When Y₂ZnIn (P4/mmm, tetragonal) (uniaxially strained by -2.4% along [001]) is calculated with r2SCAN, the volume is 24 A^3/atom.

When TaPt₈ (I4/mmm, tetragonal) (uniaxially strained by +0.8% along [100]) is calculated with EAM (force field), the energy difference ΔE with respect to the unstrained lattice is 0.401 meV/atom and the σ_uniaxial (tensile > 0) is 1.034 GPa.

When Sc₂AlN₃ (I4/mmm, tetragonal) is calculated with PBEsol, the volume is 10 A^3/atom.

When BaY₄Ca (P4/mmm, tetragonal) is calculated with HSE06, the theoretical bandgap energy is 0.0 eV.

We ran N12 on GaAs (P6₃/mmc, hexagonal) and found that its volume is 18 A^3/atom. In experiments on GaAs (F-43m), the volume is 22.59 Å³/atom (diffraction).

We ran HSE06+D3(BJ) on H₂InBr₅ (P1, triclinic) and found that its frequency of the lowest Γ-point optical mode (negative values denote imaginary frequencies) is 34.68 cm^-1.

We ran LDA on YIrInGa₄ (P4/mmm, tetragonal) (remark: doubtful: it includes the strain energy of another functional's geometry) and found that its formation energy per atom is -0.6 eV/atom.

When La₂PtCu (Amm2, orthorhombic) (-2.4% (100) biaxial strain) is calculated with r2SCAN, the a is 4.700 Å, the unit cell dimension b is 3.922 Å, the lattice constant c is 10.78 Å, the mass density is 8.964 g/cm³, the mean nearest-neighbour (NN) spacing is 2.952 Å and the min. Cu–1NN distance is 2.881 Å.